Relaxed structures from a DFT study of Bi on Zr's site in PbZrO3 (Pbam)

They can include metastable forms and reference structures, such as a clean host or a free molecule. Learned potentials proposed many of the starting structures, and made any amorphous part.

A periodic cell (BiO48Pb16Zr15, charge +1), relaxed in r2SCAN with forces of up to 0.24 eV/Å left:
80
Lattice="-5.9157 0 8.2202 5.9157 0 8.2202 0 11.8259 0" pbc="T T T"
O 0.214 2.824 1.765
O -0.187 8.996 1.821
Zr -1.438 7.381 2.057
O -0.03 5.874 2.211
O -0.006 0.004 2.419
Pb 1.164 1.398 4.107
O -1.322 1.841 4.105
O 1.619 4.021 4.106
Pb -1.806 4.453 4.088
O -1.632 7.746 4.109
O 1.331 10.004 4.11
Pb -1.147 10.344 4.113
Pb 1.804 7.421 4.165
O 0 0 5.797
O -2.963 5.906 5.794
O 2.952 5.909 5.793
O -2.966 0.007 6.025
O 2.954 0 6.015
O -0.004 5.903 6.037
Zr -4.381 10.36 6.15
Zr -1.532 1.468 6.155
Zr 4.376 1.462 6.165
Zr 1.423 4.448 6.176
Zr -1.429 7.376 6.162
Zr 1.532 10.36 6.173
O 0.173 2.837 6.434
O -2.774 3.095 6.407
O 3.162 3.116 6.373
O -3.144 8.735 6.401
O 2.757 8.715 6.378
O -0.191 9.004 6.388
O -1.18 1.127 8.218
O 4.737 1.153 8.223
Pb -4.695 1.48 8.174
Pb 1.2 1.533 8.223
Pb -1.683 4.387 8.152
Pb 4.173 4.375 8.234
O -4.129 4.83 8.221
O 1.775 4.763 8.214
O -1.787 7.046 8.223
O 4.137 7.052 8.217
Pb 1.748 7.435 8.214
Pb -4.17 7.49 8.211
Pb -1.221 10.302 8.207
Pb 4.714 10.291 8.223
O -4.74 10.673 8.213
O 1.174 10.673 8.223
O 0.181 2.819 10.023
O -2.769 3.106 9.989
O 3.155 3.101 10.05
O -3.138 8.743 10.028
O 2.788 8.733 10.039
O -0.182 8.991 10.039
Zr 4.36 1.448 10.283
Zr -1.522 1.452 10.28
Bi -4.427 4.439 10.273
Zr 1.414 4.447 10.276
Zr -1.417 7.391 10.269
Zr 1.529 10.35 10.277
Zr -4.382 10.358 10.275
O -2.977 0.019 10.418
O 2.941 0.009 10.418
O -0.015 5.905 10.411
O 2.943 5.917 10.649
O -0.019 11.817 10.639
O -2.99 5.914 10.703
Pb 1.147 1.457 12.336
O -1.33 1.84 12.328
O 1.61 4.071 12.33
Pb 1.803 7.358 12.335
O -1.648 7.741 12.324
O 1.322 9.988 12.325
Pb -1.162 10.351 12.347
Pb -1.748 4.45 12.425
O -0.002 0.002 14.017
O -0.027 5.881 14.206
Zr 1.428 4.437 14.364
Zr -1.419 7.374 14.385
O 0.191 2.82 14.608
O -0.19 9.002 14.614

A periodic cell (BiO48Pb16Zr15, charge -1), relaxed in r2SCAN with forces of up to 0.22 eV/Å left:
80
Lattice="-5.9157 0 8.2202 5.9157 0 8.2202 0 11.8259 0" pbc="T T T"
O -0.164 8.991 1.765
O 0.284 2.446 1.93
Bi 1.38 4.464 2.013
Zr -1.461 7.456 2.091
O -0.099 11.685 2.452
O -0.075 6.136 2.652
Pb 1.173 1.444 3.964
Pb -1.745 4.563 4.041
O -1.367 1.738 4.121
Pb 1.737 7.382 4.092
O -1.73 7.916 4.139
O 1.349 10.014 4.13
O 1.754 3.955 4.198
Pb -1.225 10.459 4.178
O -2.88 5.898 5.649
O 3.005 5.893 5.835
O -0.003 11.809 5.882
O 0.024 5.943 5.965
Zr -1.433 7.4 6.145
O -2.923 11.788 6.056
O 3.002 11.795 6.056
Zr -1.524 1.488 6.154
Zr 4.388 1.469 6.166
Zr 1.429 4.445 6.158
Zr -4.395 10.377 6.171
Zr 1.544 10.371 6.162
O -2.806 3.056 6.427
O -3.191 8.713 6.428
O 2.786 8.744 6.443
O -0.178 9 6.41
O 0.138 2.868 6.467
O 3.121 3.056 6.52
O -3.971 4.973 8.044
O -1.179 1.112 8.234
O 4.734 1.097 8.217
Pb -4.693 1.455 8.18
Pb 1.211 1.523 8.184
Pb -1.713 4.392 8.169
Pb 4.143 4.37 8.173
O 1.813 4.801 8.221
O -1.773 7.096 8.209
O 4.161 7.054 8.249
Pb -4.184 7.461 8.2
Pb 1.758 7.454 8.203
Pb -1.212 10.32 8.172
Pb 4.676 10.311 8.229
O -4.741 10.717 8.229
O 1.167 10.675 8.232
O 0.245 2.787 10.047
O 3.189 3.106 10.008
O -2.63 3.154 10.003
O 2.714 8.738 10.039
O -3.154 8.74 10.079
O -0.229 9.05 10.071
Zr 4.363 1.44 10.273
Zr -1.533 1.457 10.267
Zr 1.43 4.45 10.275
Zr -1.425 7.393 10.274
Zr -4.419 10.342 10.296
Zr 1.492 10.362 10.28
O -3.064 0.093 10.413
O 0.007 5.918 10.379
O 2.909 11.816 10.446
O -0.021 0.008 10.671
O 2.962 5.914 10.683
O -2.912 5.984 10.773
Pb 1.145 1.469 12.283
O -1.35 1.843 12.337
O 1.613 4.057 12.301
Pb -1.799 4.452 12.285
Pb 1.771 7.39 12.348
O -1.539 7.795 12.35
O 1.307 9.995 12.35
Pb -1.157 10.298 12.352
O 0.041 0.051 14.041
O 0.068 5.986 14.239
Zr 1.442 4.449 14.342
Zr -1.417 7.382 14.385
O -0.212 9.055 14.636
O 0.136 2.896 14.659

A periodic cell (BiO48Pb16Zr15, charge -3), relaxed in r2SCAN:
80
Lattice="-5.9157 0 8.2202 5.9157 0 8.2202 0 11.8259 0" pbc="T T T"
O 0.285 2.408 1.802
O -0.404 9.245 1.876
O 0.481 6.774 1.963
Zr -1.428 7.4 2.06
Bi 0.999 4.518 2.194
O -0.026 11.766 2.565
Pb -1.654 4.38 3.937
Pb 1.774 7.448 3.924
Pb 1.204 1.395 3.998
Pb -1.226 10.325 4.048
O -1.288 1.818 4.125
O -1.532 7.705 4.102
O 1.303 9.958 4.127
O 1.736 3.953 4.264
O -3.04 6.036 5.806
O 2.993 5.881 5.926
O -0.016 11.802 5.872
O -2.979 0.033 6.006
O 2.97 11.79 6.016
O -0.01 5.881 6.066
Zr 1.522 10.341 6.149
Zr 4.373 1.443 6.179
Zr -1.529 1.474 6.156
Zr 1.416 4.444 6.215
Zr -1.432 7.352 6.157
Zr -4.361 10.332 6.161
O -3 8.866 6.261
O 0.127 2.845 6.519
O 3.091 3.002 6.536
O 2.839 8.779 6.457
O -0.112 8.938 6.469
O -2.904 2.976 6.594
Pb -4.64 1.487 8.13
O -4.114 4.967 8.102
Pb -4.286 7.296 8.146
Pb -1.221 10.235 8.13
Pb 4.614 10.267 8.147
O 4.667 1.026 8.227
O -1.195 1.052 8.229
Pb 1.194 1.518 8.189
Pb 4.17 4.374 8.169
O 4.159 7.053 8.244
O -1.785 7.181 8.226
Pb 1.758 7.406 8.17
O -4.72 10.649 8.224
O 1.187 10.663 8.23
Pb -1.875 4.37 8.327
O 1.855 4.781 8.255
O 0.224 2.794 9.968
O 2.736 8.705 10.042
O -2.603 3.064 10.095
O 3.177 3.082 10.129
O -0.246 9.1 10.079
O -3.178 8.732 10.221
Zr -1.525 1.393 10.264
Zr 4.39 1.404 10.266
Zr 1.415 4.425 10.302
O 0.079 5.981 10.282
Zr -1.408 7.371 10.254
Zr -4.44 10.327 10.251
Zr 1.518 10.326 10.267
O -3.031 0.013 10.435
O 2.998 11.727 10.49
O 0.075 0.043 10.674
O 2.963 5.916 10.689
O -2.8 5.978 10.789
Pb -1.85 4.351 12.191
Pb 1.131 1.417 12.33
O -1.316 1.789 12.345
O 1.248 4.16 12.312
Pb 1.783 7.294 12.338
O 1.283 9.996 12.33
Pb -1.14 10.233 12.333
O -1.456 7.793 12.353
O 0.054 0.053 14.041
Zr 1.452 4.417 14.338
O 0.033 5.949 14.346
Zr -1.435 7.335 14.357
O -0.18 9.026 14.607
O 0.108 2.873 14.741

A periodic cell (BiO48Pb16Zr15, charge -3, atomic moments summing to 1.4 μB), relaxed in r2SCAN:
80
Lattice="-5.9157 0 8.2202 5.9157 0 8.2202 0 11.8259 0" pbc="T T T"
O -0.402 9.25 1.825
O 0.354 2.298 1.967
Bi 0.89 4.503 2.04
O 0.39 6.748 1.979
Zr 1.453 10.337 2.051
O -0.064 11.719 2.595
Pb 1.731 7.376 3.896
Pb 1.245 1.437 3.992
Pb -1.68 4.406 4.071
O -1.525 7.738 4.094
O 1.31 9.938 4.13
Pb -1.235 10.358 4.083
O -1.35 1.823 4.155
O 1.768 3.858 4.293
O -2.943 5.95 5.724
O 2.984 5.878 5.861
O -0.048 11.761 5.902
O -2.985 0.017 6.035
O 0.005 5.869 6.02
Zr -1.411 7.352 6.147
Zr 1.524 10.337 6.143
O 3.008 11.744 6.066
Zr -1.53 1.462 6.177
Zr 4.363 1.454 6.189
Zr 1.444 4.412 6.216
Zr -4.372 10.331 6.163
O -3.046 8.805 6.258
O 0.107 2.842 6.533
O -2.871 3.013 6.537
O 2.822 8.758 6.455
O -0.104 8.924 6.471
O 3.018 2.904 6.587
Pb 4.266 4.453 8.124
O -4.021 5.01 8.086
Pb 1.721 7.396 8.132
Pb -1.214 10.263 8.121
Pb 4.605 10.31 8.126
Pb -4.65 1.463 8.167
Pb 1.216 1.547 8.202
O 4.145 7.051 8.22
O -1.743 7.171 8.216
Pb -4.247 7.359 8.221
O -4.726 10.681 8.224
O 1.182 10.663 8.23
O -1.205 1.064 8.251
O 4.734 1.055 8.252
Pb -1.823 4.374 8.308
O 1.783 4.796 8.268
O 0.218 2.816 10.041
O -2.645 3.07 10.05
O 2.688 8.704 10.026
O 3.189 3.069 10.097
O -0.27 9.122 10.072
O -3.213 8.712 10.172
Zr -1.537 1.412 10.273
Zr 4.382 1.411 10.296
Zr 1.46 4.428 10.284
Zr -1.39 7.376 10.259
Zr 4.439 7.477 10.255
Zr 1.495 10.346 10.265
O -3.051 0.03 10.428
O 0.127 6.013 10.377
O 2.984 11.736 10.492
O 0.054 0.049 10.681
O 3.058 5.882 10.692
O -2.818 5.978 10.704
Pb -1.931 4.355 12.12
Pb 1.134 1.431 12.327
O 1.512 4.116 12.328
Pb 1.795 7.305 12.347
O -1.479 7.798 12.336
O 1.276 9.993 12.332
O -1.353 1.786 12.357
Pb -1.153 10.258 12.353
O 0.054 0.053 14.044
O 0.071 5.988 14.311
Zr -1.454 7.345 14.338
Zr 1.437 4.434 14.353
O -0.205 9.041 14.597
O 0.087 2.913 14.732

A periodic cell (BiO48Pb16Zr15, charge -2, atomic moments summing to 0.7 μB), relaxed in r2SCAN:
80
Lattice="-5.9157 0 8.2202 5.9157 0 8.2202 0 11.8259 0" pbc="T T T"
O -0.107 8.936 1.74
Bi 1.157 4.508 1.914
O 0.354 2.361 1.972
Zr -1.461 7.454 2.112
O -0.164 11.623 2.399
O -0.047 6.219 2.831
Pb 1.22 1.527 3.996
O -1.342 1.719 4.119
Pb -1.767 4.508 4.07
Pb 1.652 7.318 4.119
O -1.766 7.952 4.149
O 1.339 10.046 4.129
O 1.66 3.961 4.188
Pb -1.215 10.478 4.194
O -2.887 5.906 5.647
O 2.945 5.939 5.805
O 0.006 11.811 5.916
O 0.021 5.952 5.958
Zr -1.425 7.392 6.15
O 3.058 11.739 6.056
O -2.916 11.772 6.056
Zr -1.527 1.485 6.158
Zr 4.376 1.497 6.157
Zr 1.447 4.434 6.177
Zr -4.397 10.375 6.18
Zr 1.559 10.374 6.167
O 2.981 2.92 6.435
O -2.823 3.047 6.384
O -0.163 8.991 6.421
O 0.104 2.875 6.459
O -3.2 8.699 6.451
O 2.809 8.754 6.485
O -3.917 4.946 8.034
Pb 1.241 1.545 8.143
O -1.195 1.131 8.235
O 4.745 1.11 8.214
Pb -4.679 1.42 8.179
Pb -1.693 4.399 8.181
Pb 4.299 4.473 8.182
O 1.724 4.793 8.232
O -1.757 7.075 8.204
Pb 1.764 7.441 8.201
Pb -4.16 7.467 8.235
Pb -1.196 10.296 8.189
Pb 4.679 10.297 8.249
O -4.736 10.743 8.227
O 1.2 10.691 8.236
O 4.181 7.026 8.267
O 3.217 3.118 10.024
O -2.581 3.18 10.041
O -3.059 8.836 10.019
O 2.78 8.782 10.02
O -0.151 9.001 10
O 0.292 2.734 10.09
Zr 1.44 4.442 10.247
Zr -1.538 1.443 10.253
Zr 4.367 1.436 10.265
Zr -1.417 7.4 10.294
Zr -4.413 10.347 10.306
Zr 1.499 10.357 10.281
O -3.096 0.126 10.396
O -0.048 5.855 10.385
O 2.857 0.049 10.464
O 2.965 5.923 10.674
O -2.989 6.095 10.739
O -0.052 11.789 10.68
Pb -1.912 4.403 12.102
Pb 1.162 1.48 12.221
O -1.347 1.825 12.325
O 1.622 4.074 12.302
Pb 1.759 7.402 12.37
O -1.42 7.791 12.352
O 1.31 9.975 12.352
Pb -1.166 10.328 12.415
O 0.049 0.041 14.018
Zr 1.429 4.437 14.332
O 0.094 6.006 14.312
Zr -1.429 7.366 14.367
O 0.096 2.925 14.688
O -0.219 9.056 14.656

A periodic cell (BiO48Pb16Zr15, atomic moments summing to 0.9 μB), relaxed in r2SCAN with forces of up to 0.10 eV/Å left:
80
Lattice="-5.9157 0 8.2202 5.9157 0 8.2202 0 11.8259 0" pbc="T T T"
O -0.18 9.01 1.81
O 0.271 2.594 1.882
Bi 1.433 4.451 2.042
Zr -1.461 7.435 2.074
O -0.065 6.008 2.389
O -0.063 11.763 2.444
Pb 1.169 1.433 4.015
O -1.352 1.798 4.116
Pb -1.783 4.5 4.051
Pb 1.785 7.409 4.146
O -1.669 7.812 4.129
O 1.333 10.014 4.124
O 1.727 3.984 4.18
Pb -1.178 10.391 4.157
O -2.912 5.894 5.733
O 0.006 0.006 5.831
O 2.99 5.903 5.818
O 0.032 5.944 6.001
O 2.997 11.799 6.043
O -2.924 11.796 6.052
Zr -1.527 1.482 6.155
Zr 4.382 1.475 6.167
Zr 1.428 4.448 6.179
Zr -1.422 7.389 6.161
Zr -4.382 10.373 6.166
Zr 1.538 10.377 6.172
O -2.805 3.067 6.433
O -3.182 8.707 6.403
O 2.759 8.729 6.412
O -0.199 9.022 6.403
O 0.143 2.869 6.461
O 3.125 3.074 6.486
Pb -1.689 4.388 8.15
O -4.045 4.914 8.133
O -1.174 1.121 8.231
O 4.737 1.119 8.227
Pb -4.694 1.46 8.166
Pb 1.211 1.532 8.204
Pb 4.16 4.379 8.198
O 1.801 4.798 8.23
O -1.787 7.074 8.223
O 4.142 7.065 8.233
Pb -4.184 7.476 8.215
Pb 1.746 7.456 8.207
Pb -1.22 10.32 8.196
Pb 4.686 10.308 8.227
O -4.743 10.695 8.225
O 1.163 10.687 8.229
O 3.189 3.124 10.034
O -2.648 3.159 10.004
O 2.757 8.758 10.024
O -0.194 9.019 10.049
O 0.237 2.788 10.054
O -3.139 8.752 10.056
Zr -1.529 1.45 10.275
Zr 4.35 1.447 10.28
Zr 1.419 4.459 10.277
Zr -1.415 7.405 10.275
Zr -4.401 10.35 10.289
Zr 1.504 10.358 10.283
O 2.899 0.026 10.433
O -3.042 0.079 10.413
O -0.024 5.899 10.409
O 2.937 5.932 10.682
O -0.029 11.823 10.665
O -2.939 5.965 10.761
Pb 1.154 1.469 12.281
O -1.342 1.843 12.338
O 1.628 4.068 12.318
Pb -1.76 4.451 12.329
O -1.605 7.781 12.343
O 1.31 10.004 12.342
Pb 1.781 7.383 12.379
Pb -1.166 10.323 12.386
O 0.037 0.046 14.039
O 0.055 5.97 14.226
Zr 1.429 4.436 14.353
Zr -1.417 7.38 14.392
O -0.219 9.053 14.612
O 0.143 2.879 14.658

A periodic cell (BiO48Pb16Zr15, charge -3), relaxed in r2SCAN:
80
Lattice="-5.9157 0 8.2202 5.9157 0 8.2202 0 11.8259 0" pbc="T T T"
O -0.115 2.83 1.547
O -0.303 9.193 1.946
O 0.317 6.434 1.997
O 0.14 0.131 2.343
Bi 1.552 4.27 2.396
Pb 1.319 7.238 4.028
Pb -1.223 10.15 4.016
O -1.325 1.744 4.122
O 1.202 10.118 4.127
Pb 1.247 1.197 4.176
Pb -1.761 4.367 4.167
O -1.162 7.623 4.152
O 0.588 4.964 4.367
O -2.756 5.79 5.819
O 0.1 0.091 5.886
O 3.057 5.859 5.862
O 2.935 11.823 5.913
O -2.958 11.797 6.012
O -3.116 8.723 6.08
Zr -1.529 1.407 6.169
Zr 4.374 1.417 6.208
Zr 1.444 4.441 6.16
Zr -1.474 7.351 6.227
O 2.905 8.812 6.16
Zr -4.378 10.325 6.204
Zr 1.529 10.278 6.181
O -2.833 3.009 6.415
O 0.111 2.908 6.468
O 3.087 3.007 6.488
O -0.182 9.047 6.45
O 0.187 6.163 6.575
O -4.055 4.886 8.13
O -1.135 0.992 8.21
O 4.594 0.959 8.198
Pb 1.205 1.492 8.2
Pb -1.779 4.319 8.17
O 1.814 4.785 8.242
O 4.284 7.318 8.224
Pb -1.232 10.209 8.226
Pb 4.651 10.19 8.233
O -4.668 10.543 8.237
O 1.286 10.65 8.228
Pb -4.717 1.543 8.308
Pb -4.416 7.165 8.314
Pb 1.455 7.162 8.261
O -1.818 7.288 8.269
Pb 4.211 4.27 8.365
O -2.807 2.769 9.611
O 0.078 2.914 9.984
O 2.982 2.919 9.97
O -0.179 9.05 9.967
O 0.256 6.125 10.172
Zr -1.497 1.381 10.273
Zr 4.369 1.39 10.301
Zr 1.415 4.402 10.296
Zr -1.456 7.38 10.319
Zr 4.412 7.355 10.279
O -3.107 8.728 10.344
Zr -4.368 10.304 10.289
Zr 1.521 10.31 10.281
O 2.792 8.707 10.415
O 3.198 5.721 10.512
O 3.048 11.659 10.484
O -2.907 11.751 10.476
O 0.157 0.084 10.605
O -2.735 5.883 10.733
O -1.288 1.783 12.33
O 1.584 4.156 12.326
O 1.183 9.953 12.346
Pb 1.143 1.382 12.372
Pb 1.475 7.495 12.419
O -1.054 7.741 12.351
Pb -1.814 4.323 12.451
Pb -1.225 10.196 12.483
O 0.06 0.044 14.036
Zr 1.406 4.439 14.386
O 0.247 6.144 14.431
Zr -1.478 7.351 14.385
O -0.218 9.098 14.587
O 0.109 2.889 14.724

A periodic cell (BiO48Pb16Zr15, charge -3), relaxed in r2SCAN with forces of up to 0.33 eV/Å left:
80
Lattice="-5.9157 0 8.2202 5.9157 0 8.2202 0 11.8259 0" pbc="T T T"
O -0.356 9.191 1.912
Zr -1.505 1.466 2.091
O 0.269 2.498 2.143
Zr -1.462 7.465 2.068
O 0.257 6.475 2.236
O -0.009 11.762 2.483
Pb 1.758 7.411 3.957
Pb -1.193 10.443 4.028
Pb 1.407 1.615 4.062
Pb -1.78 4.486 4.129
O -1.646 7.755 4.143
O 1.357 9.987 4.13
O -1.627 1.753 4.162
O 1.837 3.981 4.243
O -2.866 5.837 5.863
O 3.055 5.852 5.938
O -0.075 11.743 5.87
O 0.05 5.935 5.963
Zr 1.522 10.368 6.149
O -2.979 0.008 6.151
O 2.905 0.03 6.209
Zr -1.504 1.456 6.184
Zr 1.425 4.453 6.201
Zr -1.392 7.404 6.17
Zr -4.385 10.359 6.201
O 0.251 2.742 6.295
O -3.137 8.71 6.34
O -2.824 3.049 6.538
O 2.819 8.784 6.459
O -0.097 8.944 6.464
O 3.177 3.065 6.558
O -5.285 3.828 7.997
Pb 1.313 1.479 8.138
O -1.052 1.09 8.242
O 4.779 1.233 8.222
Pb 4.16 4.408 8.222
Pb -1.86 4.524 8.205
O 4.172 7.183 8.248
Pb 1.751 7.475 8.17
Pb -1.219 10.345 8.175
Pb 4.679 10.346 8.2
O -4.75 10.598 8.242
Pb -4.616 1.619 8.347
O 1.658 4.736 8.263
O -1.651 7.231 8.264
Pb -4.134 7.327 8.258
O 1.155 10.714 8.253
O -2.773 2.924 9.815
O 3.121 3.036 10.009
Bi -4.433 4.545 10.041
O 2.632 8.68 10.081
O -0.272 9.156 10.107
O -3.248 8.619 10.185
Zr -1.472 1.447 10.298
O 0.187 2.829 10.344
Zr 1.447 4.454 10.294
Zr -1.334 7.408 10.333
Zr -4.405 10.362 10.275
Zr 1.508 10.388 10.299
O -2.916 11.74 10.269
O 3.059 11.691 10.361
O 0.197 6.066 10.49
O 3.106 5.833 10.628
O 0.046 0.036 10.748
O -2.68 5.936 10.883
Pb 1.4 1.571 12.346
O -1.857 1.679 12.31
O 1.831 4.083 12.343
Pb -1.157 10.371 12.325
Pb 1.791 7.454 12.414
O -1.471 7.837 12.386
O 1.329 9.958 12.357
Pb -1.771 4.406 12.453
O 0.155 2.739 13.963
O -0.032 11.781 14.02
O 0.113 5.986 14.279
Zr -1.486 1.453 14.356
Zr 1.42 4.4 14.421
Zr -1.396 7.408 14.395
O -0.17 9.022 14.641

A periodic cell (BiO48Pb16Zr15, charge -3, atomic moments summing to 1.2 μB), relaxed in r2SCAN:
80
Lattice="-5.9157 0 8.2202 5.9157 0 8.2202 0 11.8259 0" pbc="T T T"
O -0.205 2.929 1.404
O -0.296 9.182 1.946
O 0.283 6.335 1.994
O 0.162 0.185 2.324
Bi 1.483 4.138 2.342
Pb 1.304 1.321 4.025
Pb 1.374 7.167 4.004
Pb -1.198 10.129 4.049
O -1.352 1.772 4.097
O 1.178 10.047 4.122
Pb -1.731 4.386 4.188
O -1.169 7.589 4.163
O 0.728 4.876 4.398
O -2.768 5.783 5.843
O 3.101 5.814 5.846
O 0.058 0.048 5.908
O 3.05 11.703 6.026
O -2.969 11.81 6.019
Zr -1.499 1.398 6.147
O -3.114 8.727 6.102
Zr 4.353 1.423 6.185
Zr 1.431 4.441 6.241
Zr -1.479 7.355 6.242
Zr 4.422 7.376 6.184
O 2.856 8.762 6.174
Zr -4.37 10.326 6.209
Zr 1.522 10.303 6.154
O -2.833 3.008 6.42
O 3.026 2.987 6.439
O 0.077 2.926 6.509
O -0.189 9.032 6.475
O 0.177 6.162 6.586
O -1.13 0.999 8.215
O 4.636 0.957 8.183
Pb -4.75 1.498 8.238
Pb 1.207 1.471 8.206
Pb -1.762 4.309 8.183
O -4.084 4.855 8.17
O 4.273 7.311 8.233
Pb -1.209 10.25 8.215
Pb 4.624 10.219 8.229
O -4.678 10.56 8.241
O 1.271 10.65 8.227
Pb 4.233 4.328 8.333
O 1.793 4.827 8.267
Pb -4.429 7.136 8.338
O -1.846 7.242 8.28
Pb 1.427 7.216 8.283
O -2.796 2.777 9.618
O 0.064 2.934 10.01
O 2.957 2.92 9.962
O -0.158 9.047 9.961
O 0.247 6.126 10.214
Zr -1.483 1.385 10.271
Zr 4.356 1.417 10.279
Zr 1.43 4.407 10.303
Zr -1.462 7.407 10.308
Zr 4.419 7.357 10.291
O -3.111 8.736 10.315
Zr -4.374 10.308 10.3
Zr 1.528 10.312 10.285
O 2.793 8.698 10.405
O 3.055 11.68 10.44
O 3.211 5.714 10.522
O -2.921 11.776 10.488
O 0.168 0.089 10.601
O -2.71 5.905 10.807
O -1.31 1.779 12.326
O 1.582 4.16 12.337
O 1.196 9.964 12.348
Pb 1.157 1.4 12.373
Pb -1.701 4.447 12.412
Pb 1.449 7.486 12.419
O -1.062 7.733 12.362
Pb -1.21 10.221 12.509
O 0.079 0.067 14.026
Zr 1.427 4.432 14.402
O 0.231 6.125 14.433
O -0.24 9.122 14.581
O 0.082 2.904 14.678

A periodic cell (BiO48Pb16Zr15, charge -2, atomic moments summing to 0.5 μB), relaxed in r2SCAN:
80
Lattice="-5.9157 0 8.2202 5.9157 0 8.2202 0 11.8259 0" pbc="T T T"
O -0.139 2.876 1.519
O -0.284 9.162 1.945
O 0.316 6.333 1.975
Bi 1.493 4.321 2.204
O 0.142 0.149 2.338
Pb -1.217 10.125 4.021
O -1.333 1.779 4.117
Pb 1.352 7.173 4.059
O 1.204 10.155 4.124
Pb 1.222 1.201 4.163
Pb -1.715 4.384 4.186
O -1.152 7.568 4.154
O 0.741 4.831 4.361
O 3.084 5.83 5.834
O 0.111 0.121 5.864
O -2.761 5.778 5.863
O 2.937 11.821 5.889
O -2.957 11.797 6.008
O -3.121 8.716 6.096
Zr -1.535 1.413 6.17
Zr 4.355 1.43 6.186
Zr 1.431 4.438 6.224
Zr -1.479 7.355 6.233
Zr 4.434 7.357 6.181
O 2.893 8.803 6.159
Zr -4.376 10.326 6.196
Zr 1.53 10.284 6.18
O -2.846 3.008 6.446
O 3.039 3.011 6.43
O -0.195 9.063 6.438
O 0.06 2.946 6.531
O 0.193 6.172 6.557
O -1.142 0.987 8.21
O 4.598 0.98 8.187
Pb 1.196 1.482 8.227
Pb -1.718 4.301 8.176
O -4.083 4.899 8.193
O 4.263 7.298 8.231
Pb -1.224 10.228 8.235
Pb 4.663 10.2 8.243
O -4.674 10.554 8.238
O 1.282 10.652 8.226
Pb -4.753 1.501 8.274
Pb 4.213 4.288 8.346
O 1.808 4.823 8.264
Pb -4.4 7.227 8.291
Pb 1.444 7.194 8.292
O -1.835 7.267 8.272
O -2.813 2.782 9.643
O 0.062 2.934 9.984
O 2.967 2.917 9.971
O -0.168 9.043 9.967
O 0.246 6.119 10.197
Zr -1.504 1.383 10.277
Zr 4.356 1.401 10.296
Zr 1.428 4.402 10.312
Zr 4.419 7.345 10.283
Zr -1.458 7.392 10.313
O -3.124 8.708 10.317
Zr -4.361 10.303 10.293
Zr 1.529 10.309 10.287
O 2.802 8.687 10.408
O 3.219 5.703 10.522
O -2.897 11.74 10.496
O 3.064 11.655 10.482
O 0.173 0.095 10.589
O -2.721 5.87 10.764
O -1.282 1.793 12.324
O 1.559 4.167 12.347
O 1.185 9.957 12.345
Pb 1.142 1.39 12.369
Pb -1.738 4.389 12.417
Pb 1.449 7.48 12.418
O -1.07 7.725 12.354
Pb -1.225 10.204 12.494
O 0.056 0.053 14.04
Zr 1.425 4.434 14.404
O 0.226 6.115 14.424
O -0.217 9.089 14.594
O 0.085 2.913 14.707

A periodic cell (BiO48Pb16Zr15, charge -3), relaxed in r2SCAN with forces of up to 0.20 eV/Å left:
80
Lattice="-5.9157 0 8.2202 5.9157 0 8.2202 0 11.8259 0" pbc="T T T"
O -0.035 8.849 1.748
Bi 0.996 4.567 1.795
O 0.342 2.369 1.956
Zr -1.438 7.415 2.106
O -0.221 11.556 2.284
O -0.099 6.18 3.011
Pb 1.252 1.618 4.014
O -1.312 1.662 4.116
Pb -1.738 4.518 4.099
Pb 1.641 7.324 4.126
O -1.786 7.977 4.144
O 1.331 10.099 4.121
O 1.634 3.917 4.242
Pb -1.19 10.489 4.192
O -2.891 5.908 5.634
O 2.879 5.987 5.772
O 0.049 0.014 5.961
O -0.007 5.934 5.981
O 3.127 11.682 6.039
Zr -1.42 7.397 6.144
O -2.885 11.741 6.068
Zr -1.522 1.484 6.167
Zr 4.375 1.509 6.16
Zr 1.462 4.439 6.205
Zr -4.389 10.372 6.178
Zr 1.575 10.388 6.168
O 2.843 2.763 6.403
O -2.86 3.009 6.375
O -0.157 8.999 6.393
O 0.047 2.905 6.485
O -3.19 8.7 6.461
O 2.8 8.748 6.453
O -3.868 4.946 8.022
Pb 1.261 1.552 8.111
Pb 4.376 4.57 8.103
O -1.21 1.108 8.236
O 4.728 1.09 8.211
Pb -4.679 1.418 8.186
Pb -1.663 4.398 8.189
O -1.726 7.093 8.199
Pb 1.753 7.45 8.193
Pb -1.19 10.289 8.194
O -4.728 10.728 8.222
O 1.245 10.665 8.233
O 1.601 4.798 8.255
O 4.137 7.06 8.256
Pb -4.129 7.469 8.266
Pb 4.706 10.319 8.308
O -2.509 3.163 10.028
O 2.813 8.772 10.049
O -2.998 8.906 9.972
O -0.104 8.987 9.979
O 0.323 2.696 10.118
O 3.2 3.111 10.052
Zr -1.516 1.427 10.251
Zr 4.361 1.448 10.257
Zr 1.448 4.429 10.252
Zr -1.393 7.41 10.297
Zr 1.515 10.348 10.282
Zr -4.394 10.358 10.309
O -3.106 0.142 10.386
O -0.067 5.844 10.404
O 2.84 0.067 10.464
O 2.963 5.916 10.682
O -3.018 6.2 10.711
O -0.044 11.758 10.685
Pb -2.007 4.404 12.001
Pb 1.178 1.49 12.187
O -1.341 1.813 12.332
O 1.575 4.077 12.322
Pb 1.784 7.419 12.344
O -1.385 7.798 12.352
O 1.342 9.968 12.353
Pb -1.162 10.351 12.464
O 0.073 0.048 14.018
Zr 1.424 4.439 14.335
O 0.054 5.981 14.393
Zr -1.439 7.383 14.355
O -0.22 9.059 14.639
O 0.069 2.941 14.734
